Tl2SnS3 in C2/m, no. 12 / optB86b-vdW / E_form -0.43 eV atom⁻¹
LiCa3OsO6 in R-3c, no. 167 / AM05 / cell volume per atom 11.9 Å³/atom; vs expt.: volume = 12.17 Å³/atom (290 K, diffraction)
Heusler Ni2TiAl / PBE+D3 / unit cell dimension a 5.823 Å; vs expt.: a = 5.85 Å (L2_1 (Heusler))
chalcopyrite zinc germanium arsenide / optB86b-vdW / longitudinal elastic wave velocity 4.67 km/s / S-wave velocity VS 2.70 km/s / Debye temperature 312 K; vs expt.: transverse speed of sound = 2.73 km/s, Debye temperature = 263 K (from elastic constants)
L12 Cu3Au in Pm-3m / B3LYP / unit cell dimension a 3.843 Å; vs expt.: a = 3.749 Å (Cu3Au I, single crystal, 298 K, X-ray diffraction)
o-LuFeO3 / revPBE / calculated min. direct gap 0.72 eV; vs expt.: band gap = 2.06 eV (orthorhombic perovskite, powder, UV-vis absorbance)
half-Heusler titanium cobalt antimonide / r²SCAN / G_iso 84.5 GPa / isotropic Young's modulus 214 GPa / elastic stiffness c12 87.0 GPa / elastic stiffness c13 87.0 GPa / elastic stiffness c44 75.0 GPa / elastic stiffness c66 75.0 GPa; vs expt.: Young's modulus = 196 GPa (sound velocities)
MnNb2O6 (manganese niobate) in Pbcn, no. 60 / PBE0 / calculated Eg 4.61 eV